First-principles data

compound, symmetry, system, method, average volume per atom [Å³ per atom], lab value
Ru3Sc5, "P4/mmm, #123", -, r²SCAN, 18.9, -
BiMg2I, "P3m1, #156", -, r²SCAN+rVV10, 31.8, -
InHfB, "C2/m, #12", NSP calculation, r²SCAN, 16.2, -
Ni4Sr3, "R-3m, #166", -, r²SCAN+rVV10, 24.2, -
ordered Cd0.25Zn0.75Te, "P-43m, #215", -, HSEsol, 29.4, -
Sn5In10Zr3Sc2, "F222, #22", -, r²SCAN, 22.8, -
tetragonal Ru2Ge3, -, -, r²SCAN, 15.3, volume 14.76 Å³/atom (diffraction)
BaCuP, Pnma, -, r²SCAN, 29.7, -
Ir5ScAs, "P4/mmm, #123", -, r²SCAN, 15.4, -
ordered GaTe0.25Se0.75, "P3m1, #156", -, vdW-DF-cx, 25.9, -
WO2F2, R3c, -, r²SCAN+rVV10, 13.7, -
Al4Pt4Cs, "I422, #97", -, r²SCAN, 19.9, -
Rb3Na(TeO3)2, P-3, -, r²SCAN+rVV10, 19.4, -
Au7Ag4Pd, "P3m1, #156", -, r²SCAN, 17.2, -
SrSc7In7SnF48, P1, -, r²SCAN0, 16.0, -
α-lithium aluminate, "R-3m, #166", -, r²SCAN, 8.0, LiAlO2 (P41212): volume 10.52 Å³/atom (diffraction)
NbTiTe4, "C2/m, #12", -, r²SCAN+D4, 27.6, -
Y2WO6, P212121, -, r²SCAN+rVV10, 12.9, volume 12.98 Å³/atom (diffraction)
Rh2TiIn, C2/m, -, r²SCAN, 15.6, -
Bi3SbS6, "P2_1/m, #11", -, r²SCAN+rVV10, 26.0, -
calcium plumbate, "Pbam, #55", -, HSE, 13.8, volume 13.73 Å³/atom (diffraction)
CuRe24B32, "P-3m1, #164", NSP calculation, r²SCAN, 10.0, -
ZrAgRbTeS2, "P2_1/m, #11", -, r²SCAN, 26.9, -
Mg2Ni3Si, P4132, -, r²SCAN, 13.0, -
platinum monobismuthide, "Pmma, #51", -, optB86b-vdW, 23.0, PtBi (P63/mmc): volume 22.13 Å³/atom (diffraction)
rorisite (CaClF), P4/nmm, -, r²SCAN, 17.1, volume 17.23 Å³/atom (diffraction)
Zn21Ir14Ru15Mo10, "C2/m, #12", -, r²SCAN, 14.0, -
Hf4Mg2N, "P-3m1, #164", -, r²SCAN, 19.5, -
W5Sc11O32, "P2, #3", -, r²SCAN+U, 11.6, -
Bi8Ag7As9, "Pm, #6", -, r²SCAN+rVV10, 24.4, -
Sc4LaGeN3, "Cmcm, #63", -, r²SCAN, 16.3, -
BeCu8Pt12, "C2/m, #12", -, r²SCAN, 13.8, -